Compound, Symmetry, Functional, Result, measured
monoclinic Ag3PtSbTe4, P21/c, r2SCAN+rVV10, net magnetization 0.0 μB per atom, -
fcc Y, -, r2SCAN, volume 33 A^3/atom, Y (P63/mmc): volume 33.79 Å³/atom (diffraction)